trigonal Ge₂Bi₂Te₅ / rev-vdW-DF2 / calculated Eg^dir 0.542 eV
NbIrPb intermetallic (F4̄3m, no. 216) / r2SCAN / bulk modulus B0 172 GPa
CoNiCu₃ intermetallic (Fmm2, no. 42), I4mm ordering / PBEsol / average volume per atom 10.9 Å3/atom
Ga₄AlN₂As₃ (R3m, no. 160), under 10 GPa / rMS-RPBEl / density of states N(E) averaged over approximately EF ± 0.2 eV 0.063 states/eV per atom
CdSn4S2Te3 (I4/mmm), on the lattice of PbSn4S2Te3 / r2SCAN / mean nearest-neighbour distance 2.946 Å / average distance from the Cd site to its 6 nearest neighbors 3.121 Å
ordered Ba₀.₈Ca₀.₂Te (R3̄m, no. 166) / r2SCANh / calculated Eg^dir 2.903 eV
FeCo2Ga3 (P4/mmm) / r2SCAN (remark: doubtful: it relaxed to a cell whose proportions differ from the given one's by over 8%) / bulk modulus B0 126 GPa
Ta₂W₆NbMo intermetallic (Amm2, no. 38) / r2SCAN+rVV10 / density of states N(E) averaged over approximately EF ± 0.2 eV 0.415 states/eV per atom
CsNaTlBi intermetallic (R3m, no. 160) / PBEsol / average volume per atom 39.2 Å3/atom
YScIn6 (P4/mmm) / PET-MAD-S 1.6 (machine-learned potential) / E_f -0.47 eV per atom
Pd₄AuIn intermetallic (C2/m, no. 12), (001) plane strained biaxially by +1.6%, remaining dimensions unchanged / LDA / density of states N(E) averaged over approximately EF ± 0.2 eV 0.488 states/eV per atom
manganese germanide (Mn₂Ge) (P6₃/mmc, no. 194), uniaxial strain ε = -3% along [0001] / r2SCAN / magnetic moment 1.81 μ_B/atom
Cu₄Cd₂Ge₂SeSTe₆ (Cm, no. 8), +3% (001) biaxial strain / PBEsol / lattice constant a 11.92 Å / unit cell dimension b 8.740 Å / c lattice constant 8.266 Å / ρ_calc 5.787 g/cc / mean nearest-neighbour distance 2.480 Å / shortest bond length from Se to its first coordination sphere 2.428 Å
rubidium gadolinium telluride (RbGdTe₂) (R3̄m, no. 166), using the RbCeTe₂ cell parameters / PBEsol / magnetic moment 1.75 μ_B/atom
Ba2IrO4 (P4/mmm) / PBEsol / largest atomic spin magnetic moment 1.530 μB [measured: Ba2IrO4 (I4/mmm): ordered moment = 0.34 μB (for Ir, muon spin rotation)]
Ga₅N₄P (I4̄m2, no. 119), +1% (001) biaxial strain / PBEsol / density of states N(E) averaged over approximately EF ± 0.2 eV 0.047 states/eV per atom / strain energy per atom 1.464 meV atom⁻¹ / direction-averaged in-plane stress σip (positive for tension) 1.990 GPa
potassium indium oxide (KInO₂) (R3̄m, no. 166) / LDA (remark: without LO-TO splitting) / highest phonon wavenumber at q = 0 (without LO–TO splitting) 524 cm-1
Sc2Rh4Ag2B (I4/mmm) / HSE06 / density of states N(E) averaged over approximately EF ± 0.2 eV 0.192 states/eV per atom
YZnAl (P63/mmc), -3.6% biaxial strain in the (0001) plane / SevenNet-0 (machine-learned potential) / strain energy per atom 19.53 meV atom⁻¹ / direction-averaged in-plane stress σip (positive for tension) -3.873 GPa
CoIrAgCu (Pmm2) / HSE12s (remark: doubtful: it relaxed to a cell whose proportions differ from the given one's by over 8%) / magnetic moment 0.87 μ_B/atom
C₄H₅BrClN₃ (P1̄, no. 2), under 1.5 GPa / HSE06+D3(BJ) / calculated energy band gap 3.30 eV
CuInSn intermetallic (F4̄3m, no. 216), +2% strain along the [100] axis, no transverse cell relaxation / PET-MAD-S 1.6 (machine-learned potential) / strain energy per atom 2.288 meV atom⁻¹ / σ (uniaxial, tension positive) 1.700 GPa
Ti3MoRu3Co (P4mm) / TM / magnetic moment 0.23 μ_B/atom
TiNi₇ intermetallic (P6̄m2, no. 187), using the VNi₇ cell parameters / HSE06 / magnetic moment 0.43 μ_B/atom
hafnium niobium carbide (Hf₄Nb₃C₆) (R3̄m, no. 166) / PBEsol / calculated energy band gap 0.00 eV
YRu₂NiGa₄ intermetallic (R3̄m, no. 166), using the YCo₂NiGa₄ cell parameters / SevenNet-l3i5 (machine-learned potential) / elastic tensor component C44 55.00 GPa / Poisson's ratio (Hill) 0.360 / aggregate compressional wave velocity VP 4.918 km s⁻¹ / transverse acoustic velocity vT in polycrystalline form 2.301 km s⁻¹ / Debye temperature derived from elastic moduli 312.2 K
ordered Si₁.₅Ge₀.₅C (Cm, no. 8), -0.75% (001) biaxial strain / r2SCAN / density of states N(E) averaged over approximately EF ± 0.4 eV 0.127 states/eV per atom
iron rhodium silicide (Fe₃Rh₄Si) (I4/mmm, no. 139) / HISS / average volume per atom 13.0 Å3/atom
C₁₄H₁₄N₄O₆ (P1̄, no. 2) / r2SCAN+D3(BJ) / lowest optical phonon frequency at Γ (imaginary shown as negative) 46.73 cm-1
TiWAl6 (C2/m) / LAK / density of states N(E) averaged over approximately EF ± 0.2 eV 0.177 states/eV per atom
lanthanum gallium telluride (La₂GaTe) (Cmcm, no. 63) / HSE06 / lowest optical phonon frequency at Γ (imaginary shown as negative) 41.72 cm-1
CaTi2O4 (Cmcm), +0.5% biaxial strain in the (001) plane / GFN1-xTB (tight binding) / density of states N(E) averaged over approximately EF ± 0.4 eV 1.322 states/eV per atom